Computed values

| compound | space group | theory | result | expt. |
|---|---|---|---|---|
| BiTeO4 | Cc, #9 | hybrid DFT (HSE06) | computed direct gap E_g^dir 3.90 eV | - |
| germanium(IV) oxide | P-31m, #162 | hybrid DFT (HSE06) | computed direct gap E_g^dir 3.13 eV; computed band gap including spin-orbit coupling 3.13 eV | GeO2 (rutile, P42/mnm): band gap = 4.68 eV (10 K, optical absorption) |
| GdClF2 | Cmcm, #63 | hybrid DFT (HSE06) | computed direct gap E_g^dir 6.56 eV; computed band gap including spin-orbit coupling 6.23 eV | - |
| monoclinic copper germanium sulphide | - | HSE06+D3 | computed direct gap E_g^dir 1.51 eV; computed band gap including spin-orbit coupling 1.50 eV; volumetric mass density 4.60 g cm⁻³; formation energy with respect to competing phases -30 meV per atom | band gap = 1.59 eV (exciton photoluminescence), density = 4.36 g/cm³ |
| CuZnGaS3 | I-42d, #122 | hybrid DFT (HSE06) | computed direct gap E_g^dir 2.41 eV; computed band gap including spin-orbit coupling 2.40 eV | - |
| CdIn2SeS3 | Imm2, #44 | hybrid DFT (HSE06) | computed direct gap E_g^dir 1.77 eV; computed band gap including spin-orbit coupling 1.72 eV | - |
| manganese(II) orthogermanate | Imma, #74 | DFT (r2SCAN) | computed direct gap E_g^dir 0.57 eV | - |
| wolframite-type indium orthoniobate | - | hybrid DFT (HSE06) | computed direct gap E_g^dir 4.96 eV | - |